Within r²SCAN, Lu3Cu3Ga8 (Immm) is found to have a volume per atom of 16.7 Å³ per atom.
C38H28N2O8 (P-1) was studied in r2SCAN+rVV10, where its volume per atom equals 9.8 Å³ per atom.
Within r²SCAN, La3FeZn (C2/m) is found to have a volume per atom of 28.4 Å³ per atom.
Within r²SCAN, Rb2MoO3(SeO3) (Pnma) is found to have a volume per atom of 17.5 Å³ per atom. In the lab, Rb2MoO3(SeO3) (Pnma) shows a volume of 17.39 Å³/atom (diffraction).